Calculated properties

Q: What does DFT-LDA give for hexagonal TiNiSb [No. 186]?
A: The average volume per atom is 16 A^3/atom.
Measurements on TiNiSb (F-43m) find a volume of 16.92 Å³/atom (diffraction).

Task: estimate the TPSS result for tetragonal CsBe$_{4}$As$_{3}$ [No. 123].
Answer: hole effective mass (harmonic mean over directions) 0.274 m_e

Task: estimate the MS0 result for tetragonal Li$_{5}$PO [No. 123].
Answer: CBM effective mass 0.51 m_e

Task: estimate the r²SCAN result for MgCd2Zn2S5 [Imm2].
Answer: static ε$_{r}$ 8

Q: What does TASK give for BaAs2 [P21/m]?
A: The calculated bandgap energy is 0.0 eV.

Task: estimate the HISS+SOC result for PbCd2Te3 [Cc].
Answer: calculated bandgap energy 1.7 eV

Task: estimate the r²SCAN result for tetragonal FeCu$_{4}$S$_{4}$ [No. 121] (at 3 GPa) (remark: without LO-TO splitting).
Answer: highest Γ-point phonon frequency 390 1/cm

Q: What does HSE give for AgInCl4 [I-4] (remark: doubtful: it relaxed to a cell whose proportions differ from the given one's by over 8%)?
A: The lowest zone-centre optic mode frequency (negative when imaginary) is 28.05 1/cm.

Q: What does TASK give for orthorhombic Ga$_{2}$B$_{3}$P$_{5}$ [No. 44]?
A: The hole effective mass (harmonic mean over directions) is 0.337 m_e.

Task: estimate the HSE03 result for tetragonal Rb$_{2}$CrF$_{5}$ [No. 123] (+4.5% biaxial strain in the (001) plane).
Answer: net magnetization 0.0 Bohr magnetons per atom

Task: estimate the HSE result for orthorhombic HfTaNi$_{4}$Si$_{4}$ [No. 65].
Answer: calculated bandgap energy 0.0 eV

Q: What does rev-vdW-DF2 give for cubic Ta$_{3}$Mo [No. 225]?
A: The DOS near E$_{F}$ (about ±0.2 eV) is 1.061 states/eV per atom and the Fermi-surface average of v$_{F}$ is 6.107 10⁵ m/s.

Task: estimate the HSE result for eta-Ti$_{3}$N$_{2}$ (at 5 GPa) (remark: without LO-TO splitting).
Answer: highest Γ-point phonon frequency 588 1/cm

Task: estimate the r²SCAN result for cubic CdRh$_{2}$Al [No. 225] (on the lattice of CdRh2In).
Answer: lowest zone-centre optic mode frequency (negative when imaginary) 139.2 1/cm

Q: What does HISS+SOC give for 1T-ZrSe2 [P-3m1]?
A: The calculated bandgap energy is 1.1 eV.
Measurements on it find a band gap of 1.2 eV.

Q: What does DFT-LDA give for orthorhombic Cs$_{2}$SI$_{2}$Cl$_{2}$Br$_{2}$ [No. 69] (remark: doubtful: it includes the strain energy of another functional's geometry)?
A: The excess enthalpy over a mechanical mixture of I4/mmm Cs$_{2}$SCl$_{4}$Br$_{2}$ and I4/mmm Cs$_{2}$SI$_{4}$Br$_{2}$ is -13.08 meV per atom.